Experiment gives Sr3BiN (Pm-3m) an optical gap of 0.89 eV (at an unstated temperature, by diffuse reflectance, on a powder). GGA-PBE gives Sr3BiN (Pm-3m) a theoretical energy band gap of 0.29 eV.
GGA-PBE gives Sc2SbS (R-3m) a formation energy from the elements of -1.37 eV per atom.